We ran r2SCAN+D3 on SrGeO3 (Pm-3m) and found that its bulk elastic modulus is 198 GPa. Experiment gives SrGeO3 (Pm-3m) a bulk modulus of 194 GPa (powder X-ray diffraction in a diamond anvil cell). When sylvanite AuAgTe₄ is calculated with PBE0, the bulk elastic modulus is 29 GPa. When it is measured, the bulk modulus is 41.1 GPa (low-pressure monoclinic P2/c, single crystal, 300 K, high-pressure XRD). We ran PBE0 on hcp Mg (P63/mmc) and found that its bulk elastic modulus is 38 GPa. In experiments on it, the bulk modulus is 35 GPa (hcp, 298 K). We ran LAK on Mo₂Zr Laves phase and found that its bulk elastic modulus is 182 GPa. In the lab, it shows a bulk modulus of 200.4 GPa (C15 Laves, polycrystal, sample with 5% Mo, corrected for porosity, ultrasonic pulse-echo). We ran r2SCAN0 on aluminium and found that its bulk elastic modulus is 95 GPa. In experiments on it, the bulk modulus is 76 GPa (fcc, 298 K, from elastic constants). When lead bromide fluoride (P4/nmm, No. 129) is calculated with DFT (LDA), the bulk elastic modulus is 58 GPa. When titanium(III) oxide chloride (Pmmn, No. 59) is calculated with r2SCAN+D3, the bulk elastic modulus is 42 GPa. Experimentally, TiOCl (Pmmn) has a bulk modulus of 31 GPa (orthorhombic layered oxyhalide, ambient-pressure phase, 300 K, synchrotron x-ray powder diffraction). When alpha-elemental tin (Fd3̄m, No. 227) is calculated with B3LYP, the bulk elastic modulus is 36 GPa. Experiment gives Sn (Fd-3m) a bulk modulus of 42.5 GPa (semiconducting form). When gadolinium ferrite (Pnma, No. 62) is calculated with r2SCAN0, the bulk elastic modulus is 206 GPa. In the lab, it shows a bulk modulus of 182.9 GPa (orthorhombic perovskite, single crystal, high-pressure single-crystal X-ray diffraction). When PGO (P3, No. 143) is calculated with r2SCAN0, the bulk elastic modulus is 37 GPa. As measured, it has a bulk modulus of 39.44 GPa (trigonal, single crystal, 298 K, Hill average of single-crystal constants, adiabatic, resonance). When dysprosium orthovanadate (I4₁/amd, No. 141) is calculated with r2SCAN+D4, the bulk elastic modulus is 148 GPa. In the lab, DyVO4 (I41/amd) shows a bulk modulus of 118 GPa (powder, high-pressure X-ray diffraction in boron nitride). When rhenium tetraboride (P6₃/mmc, No. 194) is calculated with RPBE, Reuss's bound, as under hydrostatic pressure, the bulk elastic modulus is 291 GPa. We ran r2SCAN, Reuss's bound, as under hydrostatic pressure on Na₂MgC₂O₆ (R3̄, No. 148) and found that its bulk elastic modulus is 76 GPa. As measured, it has a bulk modulus of 71.1 GPa (single crystal, synchrotron single-crystal XRD in a diamond-anvil cell to 13.7 GPa). When rock-salt MgS (Fm-3m) is calculated with HSEsol, the bulk elastic modulus is 82 GPa. In the lab, it shows a bulk modulus of 78.9 GPa. When NZP-type RbTi₂P₃O₁₂ is calculated with r2SCAN0, the bulk elastic modulus is 140 GPa. Measurements on it find a bulk modulus of 104 GPa (R-3c, single crystal, high-pressure single-crystal XRD). When lillianite (Bi₂Pb₃S₆) is calculated with optB86b-vdW, the bulk elastic modulus is 54 GPa. We ran r2SCAN, Reuss's bound at 300 K on antifluorite diberyllium boride and found that its bulk elastic modulus is 139 GPa. Measurements on it find a bulk modulus of 126 GPa (ceramic, ultrasonic velocity). When bixbyite lutetium sesquioxide is calculated with HSEsol, the bulk elastic modulus is 169 GPa. Measurements on it find a bulk modulus of 144 GPa (powder, equation of state). When ThMn12-type titanium dodecaberyllide is calculated with rVV10, the bulk elastic modulus is 131 GPa. Measurements on it find a bulk modulus of 117 GPa (D2b). When calcium titanosilicate (C2/c, No. 15) is calculated with r2SCAN+D4, Reuss's bound, as under hydrostatic pressure, the bulk elastic modulus is 134 GPa. Experiment gives it a bulk modulus of 131.4 GPa (titanite A2/a, isothermal, high-pressure A2/a phase, fit to data above 3.6 GPa, K' fixed at 4, high-pressure X-ray diffraction). When corundum (aluminum(III) oxide) is calculated with rVV10, the bulk elastic modulus is 229 GPa. In the lab, Al2O3 (R-3c) shows a bulk modulus of 254 GPa (corundum, polycrystal, 298 K). We ran B3LYP on orthorhombic gadolinium orthoaluminate and found that its bulk elastic modulus is 193 GPa. Measurements on it find a bulk modulus of 203 GPa (perovskite, adiabatic aggregate value). We ran AM05 on K2Ca(CO3)2 (R-3m) and found that its bulk elastic modulus is 40 GPa. When K2Ca(CO3)2 (R-3m) is measured, the bulk modulus is 46.9 GPa (single crystal, 295 K, single-crystal and powder synchrotron XRD in a diamond anvil cell). We ran BLYP on gadolinium hexaboride (Pm3̄m, No. 221) and found that its bulk elastic modulus is 160 GPa. In experiments on it, the bulk modulus is 190 GPa (single crystal, 298 K, X-ray compression).